DFT results

Ti3PtSi4 [Pm, No. 6] by rSCAN => theoretical band gap 0.00 eV
ditantalum boride [I4/mcm, No. 140] by r²SCAN => a-axis length 5.790 Å, lattice constant c 4.873 Å, crystallographic density Dx 15.15 g/cc, avg. NN distance rNN 2.464 Å, shortest Ta–X distance (X in the first shell) 2.477 Å, maximum distance from Ta to its first-shell neighbors 3.110 Å [measured: a = 5.778, c = 4.864 Å (CuAl2 type, X-ray diffraction), density 15.2 g/cm³ (tetragonal)]
hexagonal tripotassium bismuthide [P63/mmc, No. 194], at 1 GPa by LDA => theoretical direct gap Eg,dir 0.330 eV
Ba5Bi2OSe [P4/mmm, No. 123] by MACE-MPA-0 (machine-learned potential) => E_f -1.54 eV per atom
Ti2Pt3Rh3 [R-3m] by rMS-RPBEl => theoretical band gap 0.00 eV
CCOC [I4/mmm, No. 139] by r²SCAN => a-axis length 3.850 Å, lattice constant c 15.20 Å, crystallographic density Dx 3.635 g/cc, avg. NN distance rNN 2.323 Å [measured: a = 3.868, c = 15.032 Å (single crystal, 293 K, single-crystal X-ray diffraction)]
B2 PdAl [Pm-3m], on the lattice of PdGa by GGA-PBEsol => C44 82.26 GPa, Poisson's ratio (Voigt–Reuss–Hill average) 0.351, polycrystalline longitudinal elastic wave velocity vl 5.404 km s⁻¹, aggregate shear-wave velocity VS 2.586 km s⁻¹, Debye temperature from elastic constants 356.2 K
Mn2HfTeO8 [Cmmm], spins alternating (001) planes by mBEEF => magnetization M 0.00 μB per atom